Calculated properties

Mg2CdY3Cu3 (Amm2) | HSE06 | computed band-gap energy: 0.00 eV
hexagonal WC (P-6m2), +2.4% axial strain along [1-100] at fixed cross-section | PBEsol | computed band-gap energy: 0.00 eV; vs lab value: unstrained WC (P-6m2): band gap 0 eV (a metal, no gap)
C6H11NO2 (P-1), +1.5% uniaxial deformation along [010] | r²SCAN+D3(BJ) (remark: doubtful: a label or description may not fit the structure that was computed) | computed band-gap energy: 5.35 eV
Sn3O4 (P21/c), +1.5% uniaxial deformation along [001] | LDA | computed band-gap energy: 1.77 eV; vs lab value: Sn3O4 (P21/c): band gap 2.61 eV (nanostructure, diffuse reflectance)